formula; space group; case; lab value; functional; remark; result
SnZrF6; -; sheet, +0.5% biaxial strain in its plane; -; PET-OMat-S+D3(BJ) (machine-learned potential); -; "E_strained − E_unstrained 0.253 meV per atom; mean in-plane 2D stress (positive = tensile) 0.306 N/m"
Zn2SSe; F-43m; -; -; GGA-PBE; -; energy per atom referenced to the R3m atomic arrangement 0.096 meV per atom
GeSiN2O; P21; -3% biaxial strain in the (100) plane; -; GLLB-SC; -; hole effective mass (harmonic mean over directions) 1.996 m_e
B8 beryllium telluride; -; -; -; PET-MAD-S 1.6 (machine-learned potential); -; energy relative to zinc blende 558.0 meV per atom
CoFe; Cmm2; +4.5% biaxial strain in the (010) plane, other dimensions held; -; WC; doubtful: it includes the strain energy of another functional's geometry; E_strained − E_unstrained 48.01 meV per atom
FeCr3O7; R-3; -; -; PBE+U; -; cell volume per atom 12 Å³ per atom
LiGaCl4 (lithium tetrachlorogallate); -; sheet; -; PBE+D3(BJ); -; EA 4.6 eV
AuLi; P63/mmc; -; -; GGA-PBE; -; "density ρ 8.916 g/cm³; average nearest-neighbor distance 2.688 Å; length of lattice vector a 4.020 Å; lattice parameter c 5.426 Å; average Li-site bond length (6 nearest neighbors) 2.688 Å"
Sr2TiSnO6; P4/mmm; at 8 GPa; -; rigid-ion Morse (force field); -; cell volume per atom 12 Å³ per atom
SnHg2SeTe2; P-3m1; -; -; PET-OMat-S (machine-learned potential); -; bulk modulus 43 GPa
TlSbO3; R-3; -; -; MACE-MPA-0 (machine-learned potential); doubtful: it relaxed to a cell whose proportions differ from the given one's by over 8%; formation energy from the elements -1.5 eV per atom
CrMnB8; C2/m; +0.5% biaxial strain in the (001) plane; -; GGA-PBEsol; -; cell volume per atom 7 Å³ per atom
Ca4Co6MoO16; Fmm2; -; -; r²SCAN; -; net magnetic moment μ 0.0 Bohr magnetons per atom
VS2 (vanadium disulfide); P-3m1; -; -; LDA; -; cell volume per atom 16 Å³ per atom
W2Se3S; -; sheet, +2.4% biaxial strain in its plane; -; GGA-PBE; doubtful; ionization energy 5.1 eV
MnFeNi6; Pmm2; -; -; MACE-MPA-0 (machine-learned potential); without LO-TO splitting; top zone-centre optical mode 271 1/cm
hydrophilite (calcium chloride); -; +1.2% biaxial strain in the (010) plane; unstrained CaCl2 (Pnnm): band gap = 10.5 eV (single crystal, XPS and quantum yield); HSE06@PBE; doubtful: the cell may not be fully relaxed; calculated smallest direct gap 6.833 eV
VTaAs2Br2; -; sheet, -1% biaxial strain in its plane; -; GGA-PBEsol; -; "average nearest-neighbor distance 2.517 Å; out-of-plane distance between the outermost atoms 3.409 Å; minimum distance from V to its nearest neighbors 2.482 Å; maximum distance from V to its first-shell neighbors 2.567 Å"
NiZrF6; Fm-3m; -; -; r²SCAN+rVV10; -; "ν (Hill average) 0.319; aggregate compressional wave velocity VP 6.580 km s⁻¹; transverse sound velocity vt of the polycrystalline aggregate 3.390 km s⁻¹; Debye temperature derived from elastic moduli 449.9 K"
cubic niobium nitride; -; -; "C44 = 117 GPa (295 K, neutron scattering), Poisson's ratio = 0.26 (sound velocity), Debye temperature = 363 K (calorimetric, heat capacity); NbN (hexagonal epsilon-NbN, P63/mmc): longitudinal speed of sound = 8.77 km/s (ceramic, 300 K, ultrasonic interferometry), transverse speed of sound = 4.91 km/s (ceramic, 300 K, ultrasonic interferometry)"; r²SCAN+SOC; -; "elastic stiffness c44 74.34 GPa; ν (Hill average) 0.327; aggregate compressional wave velocity VP 7.733 km s⁻¹; transverse sound velocity vt of the polycrystalline aggregate 3.925 km s⁻¹; Debye temperature derived from elastic moduli 593.9 K"
Ti2O3 (titanium(III) oxide); R-3c; -; volume = 10.44 Å³/atom (diffraction); PET-OMAD-S (machine-learned potential); -; cell volume per atom 10 Å³ per atom
InAl5N6; R3; -; -; GGA-PBEsol; -; calculated bandgap energy 2.9 eV
Rb5NaSe3; P-62m; -; -; GGA-PBE; doubtful; hole effective mass (harmonic mean over directions) 0.774 m_e
In3GaN4; Amm2; -; -; GGA-PBEsol; -; formation energy from the elements -0.1 eV per atom